* TiOBr (Pmmn, No. 59): vdW-DF-cx length of lattice vector a 3.348 Å, unit cell dimension b 4.010 Å, lattice parameter c 7.956 Å; vs lab value: a = 3.487, b = 3.787, c = 8.529 Å (diffraction, on the paper's own axes)
* HfAu3 (Pmmn): PBE0 E_f -0.49 eV atom⁻¹
* Mn2BaAs2 (I4/mmm, No. 139): BLYP local spin moment on Mn 3.48 μ_B; vs lab value: ordered moment = 3.88 μB (for Mn, at 10 K, by neutron diffraction, on a powder)
* orthorhombic BaH2: PET-MAD (a learned potential that was trained on r²SCAN), at its own relaxed structure and not DFT's average volume per atom 18.4 Å³ per atom; vs lab value: volume = 18.54 Å³/atom (diffraction)
* zircon-type TbPO4: r²SCAN+D3 incompressibility 159 GPa
* WNa3O4Cl (P4/nmm, No. 129): DFT (r2SCAN) E_f -2.29 eV atom⁻¹
* inverse spinel In2MgS4 (Imma, No. 74): BLYP E_f -0.86 eV atom⁻¹
* NaCl-type YbTe: HSEsol TO(Γ) frequency 110 1/cm; vs lab value: zone-centre TO phonon = 98 cm⁻¹ (IR)